{"formula": "Ba3Mg3Sb2AsH3", "sg": "R3", "xc": "WC", "calculated band gap [eV]": 1.4}
{"formula": "cubic Ta7In", "sg": "Fm-3m, cubic", "xc": "DFT-HSE06", "calculated band gap [eV]": 0.0}
{"formula": "tetragonal ScHfTaO6", "sg": "P4_2nm, tetragonal", "case": "+3% uniaxial strain parallel to [100]", "xc": "DFT-HSE06", "calculated band gap [eV]": 5.0}
{"formula": "orthorhombic WMoIrPt", "sg": "Pmmm, orthorhombic", "xc": "DFT-r2SCAN", "calculated band gap [eV]": 0.0}
{"formula": "hexagonal diamond Si", "sg": "P63/mmc", "xc": "DFT-HSE06", "calculated band gap [eV]": 1.0, "experiment": "band gap = 1.2 eV (4-layer polytype, optical transmission)"}
{"formula": "BaTiF6", "sg": "R-3m", "case": "+2.4% uniaxial strain along [11-20], other dimensions held", "xc": "evGW@r²SCAN", "calculated band gap [eV]": 10.8}
{"formula": "Ag3PS4", "sg": "P-43m", "case": "+0.5% biaxial strain in the (111) plane", "xc": "DFT-PBEsol", "calculated band gap [eV]": 0.0, "experiment": "unstrained Ag3PS4 (Pmn21): optical gap = 2.43 eV (at room temperature, by diffuse reflectance)"}
{"formula": "tetragonal MgCN2", "sg": "I-42d, tetragonal", "xc": "DD-RSH-CAM", "calculated band gap [eV]": 7.3}
{"formula": "cubic NaCdP", "sg": "F-43m, cubic", "case": "same cell size and shape as NaCdAs", "xc": "HSEsol", "calculated band gap [eV]": 0.5}
{"formula": "beta1-Ni3Si", "xc": "BEEF-vdW", "calculated band gap [eV]": 0.0, "experiment": "band gap = 0 eV (metallic, no gap)"}
{"formula": "monoclinic La2Rh2Ag", "sg": "P2/m, monoclinic", "case": "(001) biaxial strain, ε = +1.2%", "xc": "HSE12s", "calculated band gap [eV]": 0.0}
{"formula": "orthorhombic SrCaRu2P2", "sg": "Imma, orthorhombic", "xc": "PBEsol+DMFT", "calculated band gap [eV]": 0.0}